First-principles data

NdBiO2Te (P2_1/m) by DFT-PBEsol → density 7.869 g/cm³, mean distance to the nearest neighbour 2.484 Å, lattice constant a 7.029 Å, lattice constant b 4.086 Å, lattice constant c 7.872 Å, β of the conventional cell 106.8 °
Pt7Al (Fm-3m), at 4 GPa by DFT (r2SCAN) (remark: doubtful) → density of states within about 0.2 eV of the Fermi level 1.002 states/eV per atom
BaSrAu3Ge4As (Pmm2) by DFT (r2SCAN) → volume 22.4 Å³ per atom
MoAu5 (P-62m) by HISS → lowest optical phonon at the zone centre (negative if imaginary) 48.86 cm⁻¹
strontium oxide (SrO) (P6_3/mmc), (11-20)-plane biaxial strain: +1% by rigid-ion Morse (force field) → volume 17.4 Å³ per atom [experimental value: unstrained SrO (Fm-3m): volume 17.18 Å³/atom (diffraction)]
C3H6N6O5 (P2_1/c) by r2SCAN+D3(BJ) (remark: without LO-TO splitting) → highest zone-center phonon frequency 3621 cm⁻¹
chromium disulfide (CrS2) (Fd-3m) by rev-vdW-DF2 → volume 17.2 Å³ per atom
BaCaRu2O6 (Pmn21) by DFT-PBEsol → calculated band gap 0.00 eV
AgVO3 (C2/m) by DFT-PBEsol → volume 14.2 Å³ per atom [experimental value: AgVO3 (C2/c): volume 14.08 Å³/atom (diffraction)]
Ba5Mn5O13 (P4/m) by PBEsol+DMFT → largest lasting moment of a d shell in the paramagnet 3.862 μB, largest instantaneous moment of a d shell 3.962 μB
CuAgGa4As2Te4 (C222), under 2 GPa by hybrid DFT (HSE06) → calculated smallest direct gap 0.868 eV
AsSCl (P-1), on the lattice of AsSBr by HSE06+D3(BJ) → calculated smallest direct gap 2.821 eV
MgZr2ScRu2 (P4/mmm) by PET-OMAD-S (machine-learned potential) → volume 18.2 Å³ per atom
CsKInBi (R3m) by hybrid DFT (HSE06) → mean electron effective mass 0.42 electron masses
C15Bi2O15W3 (P-1), under 1 GPa by hybrid DFT (HSE06) → calculated smallest direct gap 2.729 eV
Ta5W4Ru (P4/mmm) by hybrid DFT (HSE06) → formation energy -0.23 eV per atom
Ti3TaC3 (Cmcm), (010)-plane biaxial strain: -0.8% by DFT (r2SCAN) → lattice constant a 8.642 Å, lattice constant b 8.674 Å, lattice constant c 4.292 Å, density 7.444 g/cm³, mean distance to the nearest neighbour 2.114 Å, shortest distance from Ta to its first shell of neighbours 2.157 Å
CsCl-type IrAl, +0.75% strain applied along the [001] axis by DFT-PBEsol (remark: doubtful) → mean Fermi velocity 4.064 10⁵ m/s
BaLuFe2O5 (P4/mmm) by hybrid DFT (HSE06) → largest spin moment on one atom 3.989 μB
ordered SnS0.4Se0.4Te0.2 (R3m), (10-10)-plane biaxial strain: +1.6% by MACE-MPA-0 (machine-learned potential) → energy relative to the unstrained cell 2.387 meV/atom, mean in-plane stress, positive in tension 0.784 GPa
Rb2TiWN4 (I-4) by DFT (r2SCAN) → hole mass (harmonic mean over directions) 0.706 m_e
potassium trisulfide (K2S3) (Cmc2_1), +1.6% strain applied along the [100] axis by DFT-PBEsol → calculated band gap 1.24 eV
Zr5In (Cmmm) by DFT-PBEsol → volume 21.9 Å³ per atom
C14H14Cl2N2OZn (P-1) by optB88-vdW → calculated smallest direct gap 2.022 eV
Zr2Rh (I4/mmm) by DFT-PBEsol → formation energy -0.58 eV per atom
C24H12Cl4N4O2S8 (P-1) by r2SCAN+D3(BJ) (remark: without LO-TO splitting) → highest zone-center phonon frequency 3278 cm⁻¹
Hf2Co6C (Fm-3m), ferromagnetic by DFT (r2SCAN) → density of states within about 0.2 eV of the Fermi level 0.296 states/eV per atom, spin polarisation near the Fermi level -79.34 %, largest spin moment on one atom 0.487 μB
Pt4Ni (I4/mmm) by HISS (remark: doubtful) → spin polarisation near the Fermi level -52.41 %
Fe2AlS2 (I4/mmm) by MS-PBEl → density of states within about 0.2 eV of the Fermi level 0.345 states/eV per atom
CaY2TiP4 (P2/m) by MACE-MPA-0 (machine-learned potential) → shear modulus (Hill average) 51.19 GPa, Young's modulus (Hill average) 126.9 GPa, Poisson's ratio (Hill average) 0.240, longitudinal speed of sound in a polycrystal 6.243 km/s, transverse speed of sound in a polycrystal 3.653 km/s, elastic Debye temperature 436.5 K
VSn2S4Se2 (Cm), ferromagnetic by rVV10 → density of states within about 0.4 eV of the Fermi level 0.422 states/eV per atom, spin polarisation near the Fermi level 48.44 %, largest spin moment on one atom 0.910 μB
strontium orthovanadate (Sr3V2O8) (C2) by TASK → calculated smallest direct gap 4.625 eV [experimental value: Sr3V2O8 (R-3m): band gap 3.75 eV (powder, UV-vis diffuse reflectance)]